First-principles data

1. In3F5 [Pm]: AFQMC on the volume (with the RPA's size correction) volume by AFQMC 17.07 Å³ per atom, correction by AFQMC to the volume 0.6 %, bulk modulus by AFQMC 60 GPa
2. Mo₂WN₆ [P-62m]: AFQMC on the volume (with the RPA's size correction) volume by AFQMC 9.49 Å³ per atom, correction by AFQMC to the volume 0.2 %, bulk modulus by AFQMC 284 GPa
3. Fr₂Te [Fm-3m]: AFQMC on the volume (with the RPA's size correction) volume by AFQMC 60.61 Å³ per atom, correction by AFQMC to the volume -0.2 %, bulk modulus by AFQMC 11 GPa
4. YAP (yttrium orthoaluminate): AFQMC on the volume (with the RPA's size correction) volume by AFQMC 10.21 Å³ per atom, correction by AFQMC to the volume 0.3 %, bulk modulus by AFQMC 209 GPa [measured: bulk modulus 192 GPa (isothermal equation of state from diffraction to 8.8 GPa); YAlO3 (P63/mmc): volume 12.34 Å³/atom (diffraction)]
5. SnInAu₂ThY [P-4m2]: AFQMC on the volume (with the RPA's size correction and r²SCAN's curve) volume by AFQMC 25.62 Å³ per atom, bulk modulus by AFQMC 102 GPa
6. Be₄Mg₃ON₄ [R-3m]: AFQMC on the volume (with the RPA's size correction) volume by AFQMC 7.92 Å³ per atom, correction by AFQMC to the volume 0.8 %, bulk modulus by AFQMC 192 GPa
7. Sr₂Ge (distrontium germanide) [Fm-3m]: AFQMC on the volume (with the RPA's size correction and r²SCAN's curve) volume by AFQMC 36.65 Å³ per atom, bulk modulus by AFQMC 31 GPa [measured: Sr2Ge (Pnma): volume 33.67 Å³/atom (diffraction)]
8. NaSbF6 [Fm-3m]: AFQMC on the volume (with the RPA's size correction) volume by AFQMC 17.72 Å³ per atom, correction by AFQMC to the volume -1.5 %, bulk modulus by AFQMC 29 GPa [measured: volume 17.13 Å³/atom (diffraction)]
9. ZnSiN₂ (zinc silicon nitride) [I-42d]: AFQMC on the volume (with the RPA's size correction) volume by AFQMC 10.29 Å³ per atom, correction by AFQMC to the volume 0.6 %, bulk modulus by AFQMC 217 GPa
10. MoBeN₂ [R3m]: AFQMC on the volume (with the RPA's size correction) volume by AFQMC 8.84 Å³ per atom, correction by AFQMC to the volume 0.6 %, bulk modulus by AFQMC 276 GPa
11. zircon-type NbBO₄: AFQMC on the volume (with the RPA's size correction) volume by AFQMC 8.80 Å³ per atom, correction by AFQMC to the volume -0.9 %, bulk modulus by AFQMC 288 GPa [measured: volume 8.81 Å³/atom (diffraction)]
12. ZnBeSi2N4 [I-4]: AFQMC on the volume (with the RPA's size correction) volume by AFQMC 9.33 Å³ per atom, correction by AFQMC to the volume 0.5 %, bulk modulus by AFQMC 217 GPa
13. Zr₄ThBa₂N₈ [I4/mmm]: AFQMC on the volume (with the RPA's size correction) volume by AFQMC 15.92 Å³ per atom, correction by AFQMC to the volume -0.6 %, bulk modulus by AFQMC 163 GPa
14. alpha-aluminum oxide [R-3c]: AFQMC on the volume (with the RPA's size correction) volume by AFQMC 8.58 Å³ per atom, correction by AFQMC to the volume 0.9 %, bulk modulus by AFQMC 244 GPa [measured: volume 8.53 Å³/atom (diffraction), bulk modulus 251 GPa (corundum)]